PBEsol run on CoAgS₂ (space group No. 194) finished: calculated energy band gap = 0.16 eV
HSE06 run on BeHg4S5 (space group P3m1) finished: calculated lowest direct band-gap energy E_dir = 0.665 eV
r2SCAN+rVV10 run on SnCoAg₂S₄ (space group No. 82), under biaxial strain of +0.5% in the (001) plane finished: calculated energy band gap = 0.95 eV
PBEsol run on LaPt3Ge (space group P4mm) finished: near-Fermi-level density of states (DOS, window half-width ≈ 0.2 eV) = 0.564 states/eV per atom, VRH shear modulus G = 60.89 GPa, Young's modulus E in the Hill approximation = 160.6 GPa, single-crystal elastic constant C11 = 217.5 GPa, single-crystal elastic constant C12 = 98.46 GPa, single-crystal elastic constant C13 = 115.3 GPa
PBEsol run on In₂La₆N (space group No. 225) finished: near-Fermi-level density of states (DOS, window half-width ≈ 0.2 eV) = 0.931 states/eV per atom, VRH shear modulus G = 27.36 GPa, Young's modulus E in the Hill approximation = 67.58 GPa, single-crystal elastic constant C11 = 77.80 GPa, single-crystal elastic constant C12 = 24.89 GPa, single-crystal elastic constant C44 = 27.98 GPa
PBEsol run on SrMoS4 (space group I41/amd), +4.5% biaxial strain in the (001) plane finished: electron band mass = 0.58 m_0
HSE06 run on hexagonal LiO, under biaxial strain of -4.5% in the (101̄0) plane (remark: doubtful) finished: hole conductivity effective mass (directional harmonic mean) = 1.750 m_0
HSE06@PBE run on Al₅GaAs₆ (space group No. 25), (001) plane strained biaxially by +2.4%, remaining dimensions unchanged finished: calculated lowest direct band-gap energy E_dir = 1.958 eV
PET-MAD-S 1.6 (machine-learned potential) run on Zr₂LaNaO₆ (space group No. 146), -2.25% [11̄00] uniaxial strain finished: volume per atom = 13.4 Å3/atom
AM05 run on CsCl-type MgAg finished: near-Fermi-level density of states (DOS, window half-width ≈ 0.2 eV) = 0.285 states/eV per atom, average vF = 12.84 10⁵ m/s
HISS run on RhMn₃Nb₂ (space group No. 194) (remark: doubtful: it relaxed to a cell whose proportions differ from the given one's by over 8%) finished: calculated energy band gap = 0.00 eV
HSE06+D3 run on Al₃Ga₅Se₇S (space group No. 156) finished: calculated energy band gap = 1.82 eV
LDA run on AgPt₅ (space group No. 123), under biaxial strain of +0.8% in the (100) plane finished: calculated energy band gap = 0.00 eV
MACE-MPA-0 (machine-learned potential) run on UPb₂P₂O₁₀ (space group No. 12) (remark: doubtful: it relaxed to a cell whose proportions differ from the given one's by over 8%) finished: lowest ω_opt(Γ) (< 0 if imaginary) = -66.74 cm-1
r2SCAN0 run on SrNa₂Se₂ (space group No. 164), under biaxial strain of +1% in the (112̄0) plane finished: calculated energy band gap = 4.30 eV
r2SCAN run on L12 FePd3 (space group Pm-3m), at 2.5 GPa finished: magnetic moment = 1.11 μ_B/atom [measured: FePd3 (Cu3Au type, Pm-3m) at ambient pressure: saturation moment per atom 1 μB (approximate value)]
r2SCAN0 run on C₅H₆N₂O₅ (space group No. 2), at 4 GPa finished: calculated energy band gap = 4.42 eV
MS0 run on In₄Cu (space group No. 229) finished: volume per atom = 23.6 Å3/atom
PET-OMat-S (machine-learned potential) run on MnNb₅ (space group No. 123), +2% [100] uniaxial strain finished: volume per atom = 17.2 Å3/atom
r2SCAN run on NiBiO₃ (space group No. 74) (remark: doubtful) finished: structural energy difference relative to the R3̄c form = -46.44 meV atom⁻¹
PBEsol run on MoTi₂Si₂ (space group No. 127), same cell size and shape as V₂MoSi₂ finished: calculated energy band gap = 0.00 eV
HSE06 run on A15 Zr3Sn (space group Pm-3n) finished: volume per atom = 22.2 Å3/atom [measured: volume 22.31 Å³/atom (diffraction)]
r2SCAN run on RbKCuP (space group P21/m) finished: volume per atom = 27.6 Å3/atom
PBEsol run on AlIn₃P₃As (space group No. 25) finished: volume per atom = 24.7 Å3/atom